Formula; Symmetry; System; expt.; Functional; Mean atomic volume [Å³/atom]
Ba3SrBiSb; Imm2; 1 + 1 superlattice; -; MACE-MPA-0 (machine-learned potential); 43.2
CsKSn2I6; P4/mmm; (1+1) SL; -; PBE; 49.6
Mg2CdAs2; P-4m2; -; -; PBEsol; 21.3
TaN; I4_1md; -; TaN (P6/mmm): volume 11.31 Å³/atom (diffraction); PBE; 10.9
Al2SbBi; P-4m2; -; -; MACE-MPA-0 (machine-learned potential); 31.4
Nb2TiMoN4; P-3m1; (1+1) SL; -; PW91; 10.4
Sn2GeSiO8; Pm; -; -; SevenNet-0 (machine-learned potential); 10.7
FeCo2Ni; P4/mmm; -; -; PBEsol; 10.6
PdPtNi2Zn4; Pmmm; (2+2) SL; -; PBE; 13.3
HfGeZr2O8; P1; 1 + 1 superlattice; -; PBE; 11.5
Ta2Nb2CN2; Pmm2; (2+2) SL; -; PBEsol; 11.8
Cd3SSe2; Imm2; -; -; Stillinger-Weber (force field); 26.7
A-type La2O3; -; -; La2O3 (Ia-3): volume 18.62 Å³/atom (diffraction); PBE; 16.6
YInN2; R-3m; -; -; LDA; 13.0
Zn4TeSSe2; P3m1; 3 + 3 superlattice; -; LDA; 21.9
In2AlBN4; P3m1; (2+2) SL; -; PET-OMAD-S (machine-learned potential); 11.8
Ta4MoWCo2; P4/mmm; (1+1) SL; -; MACE-MPA-0 (machine-learned potential); 15.6
Ti2PI; P-6m2; -; -; PBE; 18.9
Pt3PdSi4; Pm; -; -; r2SCAN; 15.0
Ca2TeSe; P4/nmm; (4+4) SL; -; PBEsol; 28.4
Sc2AlN3; I4/mmm; -; -; SevenNet-0 (machine-learned potential); 10.6
TaWMo; Fmm2; -; -; SevenNet-l3i5 (machine-learned potential); 16.7
GaSc2N3; P-3m1; -; -; LDA; 10.3
NaLiClI; R3m; -; -; PET-MAD-S 1.6+D3(BJ) (machine-learned potential); 23.7